1. wurtzite GaSb (P63mc), at 0.5 GPa: DFT-PBE (remark: doubtful) G_H 25.96 GPa, E_VRH 65.87 GPa, elastic constant C11 83.52 GPa, elastic constant C12 37.27 GPa, elastic constant C13 19.89 GPa, elastic constant C33 105.8 GPa [observed: GaSb (phase not stated) at ambient pressure: shear modulus = 34.2 GPa (isotropic average); GaSb (sphalerite, F-43m) at ambient pressure: Young's modulus = 76 GPa]
2. BaSi (Cmcm): optB88-vdW D(E) averaged from about 0.2 eV below to about 0.2 eV above E_F 0.319 states/eV per atom
3. PdTe2 (P-3m1), -1% biaxial strain in the (0001) plane: DFT (r2SCAN) D(E) averaged from about 0.2 eV below to about 0.2 eV above E_F 0.456 states/eV per atom, strain energy per atom 1.992 meV atom⁻¹, mean in-plane normal stress in the tension-positive convention -1.292 GPa
4. A15 Ta3Au, (110) biaxial strain, ε = -3%: WC D(E) averaged from about 0.2 eV below to about 0.2 eV above E_F 1.251 states/eV per atom
5. InGa2AlSe6 (Cm): PBEsol+D3(BJ) (remark: doubtful: it includes the strain energy of another functional's geometry) enthalpy of formation -0.50 eV/atom
6. orthorhombic manganese cobalt aluminum nitride Mn3Co3Al2N2 (Pmmm, #47): MACE-MPA-0 (machine-learned potential) enthalpy of formation -0.39 eV/atom
7. wurtzite GaAs (P63mc), -2.25% uniaxial strain along [11-20], other dimensions held: PET-MAD-S 1.6 (machine-learned potential) strain energy per atom 4.569 meV atom⁻¹, applied uniaxial stress (σ > 0 for tension) -2.924 GPa
8. zinc-blende SiGe (F-43m, #216): GFN1-xTB (tight binding) average volume per atom 23.1 Å³/atom
9. tetragonal trilithium phosphate (I4/mmm, #139): DFT-PBE enthalpy of formation -1.89 eV/atom [observed: Li3PO4 (phase not stated): formation enthalpy = -2095.8 kJ/mol (298.15 K)]
10. trigonal hafnium tin sulfide HfSnS4 (P-3m1, #164), uniaxial strain ε = -0.8% along [11-20]: rev-vdW-DF2 m_h* (harmonic average over directions) 0.811 m₀, strain energy per atom 0.640 meV atom⁻¹, applied uniaxial stress (σ > 0 for tension) -1.024 GPa
11. cubic Li3Cu intermetallic (Pm-3m, #221): DFT-PBE D(E) averaged from about 0.2 eV below to about 0.2 eV above E_F 0.372 states/eV per atom, G_H 12.15 GPa, E_VRH 31.69 GPa, elastic constant C11 34.54 GPa, elastic constant C12 23.18 GPa, elastic constant C44 20.10 GPa
12. wurtzite cadmium(II) selenide, under uniaxial strain of +2% in the [0001] direction, other dimensions fixed: rev-vdW-DF2 lowest q = 0 optical phonon frequency ν_opt (minus sign if imaginary) 40.03 cm-1
13. gupeiite (triiron silicide), under 20 GPa: DFT-PBE D(E) averaged from about 0.2 eV below to about 0.2 eV above E_F 0.895 states/eV per atom, average Fermi velocity 1.814 10⁵ m/s, spin polarisation in the vicinity of the Fermi level 30.65 %, largest local spin magnetic moment μ_spin 2.379 μB, Drude ħω_p (rms average over x, y and z) 3.178 eV, ρ_0λ averaged over transport directions 11.75 10⁻¹⁶ Ω m² [observed: Fe3Si (Fm-3m) at ambient pressure: ordered moment = 1.2 μB (for Fe)]
14. BaSrTi2O6 (Pmm2), at 6 GPa: DFT-PBEsol lattice parameter a 3.894 Å, cell parameter along the b axis 7.784 Å, lattice constant c 3.896 Å, mass per unit volume 5.859 g/cm^3, mean nearest-neighbour (NN) spacing 2.087 Å, shortest Ba–X distance (X in the first shell) 2.742 Å
15. tetragonal sodium aluminum sulfide NaAlS2 (I4_1/amd, #141): DFT-PBEsol mass per unit volume 2.653 g/cm^3, mean nearest-neighbour (NN) spacing 2.369 Å, lattice parameter a 5.243 Å, lattice constant c 10.39 Å, avg. NN distance at the Al site (6 neighbors) 2.520 Å
16. orthorhombic MnCoPtNi intermetallic (Pmmm, #47), (100) biaxial strain, ε = -1.5%: DFT-PBEsol (remark: doubtful) D(E) averaged from about 0.2 eV below to about 0.2 eV above E_F 1.087 states/eV per atom, spin polarisation in the vicinity of the Fermi level 31.95 %
17. GeSi11 (Pmm2): GFN1-xTB (tight binding) calculated bandgap energy 0.41 eV
18. rhombohedral In2CO (R3m, #160): SevenNet-l3i5 (machine-learned potential) bulk elastic modulus 99 GPa
19. 3C-carborundum (F-43m, #216), uniaxial strain ε = +1.2% along [110]: DFT-PBEsol average volume per atom 10.5 Å³/atom [observed: unstrained SiC (F-43m): volume = 10.35 Å³/atom (diffraction)]
20. FeNi2O3 (P-3m1), +0.8% biaxial strain in the (10-10) plane: DFT-PBEsol (remark: not the ground state) lattice constant c 7.327 Å, mass per unit volume 6.726 g/cm^3, mean nearest-neighbour (NN) spacing 2.068 Å, shortest O–X distance (X in the first shell) 2.049 Å, longest O–X distance (X = first-shell neighbor) 2.117 Å, out-of-plane strain ε_⊥ for the (10-10) orientation -1.134 %
21. cubic LaCaAlTiO6 (F-43m, #216): DFT-PBEsol lowest q = 0 optical phonon frequency ν_opt (minus sign if imaginary) -180.3 cm-1, one-third of the trace of the high-frequency dielectric tensor 5.256, zero-frequency electronic refractive index (directional average) 2.293, linear birefringence (e-ray index minus o-ray index) 0.000
22. Ga4AlSb5 (R3m): PET-MAD-S 1.6 (machine-learned potential) average volume per atom 29.0 Å³/atom
23. orthorhombic hafnium zirconium niobium nitride Hf2ZrNb2N5 (Immm, #71): WC D(E) averaged from about 0.2 eV below to about 0.2 eV above E_F 0.443 states/eV per atom
24. monoclinic Sn4S2SeTe (C2/m, #12), (100) biaxial strain, ε = -0.5%: PET-OMat-S (machine-learned potential) average volume per atom 27.4 Å³/atom
25. Ti5SiN8 (I-4), +2% uniaxial strain along [100]: DFT-PBE lattice constant c 6.919 Å, mass per unit volume 3.647 g/cm^3, shortest Si–X distance (X in the first shell) 1.775 Å, longest Si–X distance (X = first-shell neighbor) 1.779 Å, avg. transverse strain ε_T -0.949 %
26. cubic TiGeO4 (F-43m, #216): DFT-PBE (remark: doubtful) enthalpy of formation -2.27 eV/atom
27. orthorhombic tritantalum pentanitride (Imm2, #44): DFT (LDA) (remark: doubtful) CBM effective mass 0.42 m₀
28. tetragonal SnPbSi2Ge4 (I-4, #82), (001) biaxial strain, ε = -2%: PET-OMat-S (machine-learned potential) strain energy per atom 5.954 meV atom⁻¹, mean in-plane normal stress in the tension-positive convention -1.881 GPa
29. hexagonal nickel molybdenum silicide Ni6MoSi6 (P6/mmm, #191), +2.4% (0001) biaxial strain, out-of-plane dimension fixed: MACE-MPA-0 (machine-learned potential) strain energy per atom 17.70 meV atom⁻¹, mean in-plane normal stress in the tension-positive convention 9.256 GPa
30. monoclinic Y4Sc2InGaN8 (Cm, #8), (001) biaxial strain, ε = -2.4%: CHGNet 0.3.0 (machine-learned potential) average volume per atom 12.9 Å³/atom
31. orthorhombic TiSnSi2O8 (Immm, #71): PBE+U m_h* (harmonic average over directions) 1.606 m₀
32. Mn3Sn3SiO8 (Cmc21): DFT (r2SCAN) magnetic moment 0.33 μB/atom